compound, space group, system, method, remark, result, expt.
Mn2PBr, Cm, -, GGA-PBE, -, density of states within about 0.4 eV of the Fermi energy 0.397 states/eV per atom; highest spin magnetic moment among all atomic sites 3.637 μB, -
Ge3Si5, Cm, under an applied pressure of 2 GPa, HSE06@PBE, -, computed minimum direct energy gap 1.055 eV, -
CdSn2ZnO4, Pmm2, -, r²SCAN, doubtful, mh* (harmonic average over directions) 1.397 m_0, -
zinc-blende HgTe, -, -, GGA-PBEsol, without LO-TO splitting, highest optical phonon frequency at Γ 110 cm^-1, "HgTe (zinc blende, F-43m): highest zone-centre phonon = 116 cm⁻¹ (film, 1.5 K, resonant Raman scattering)"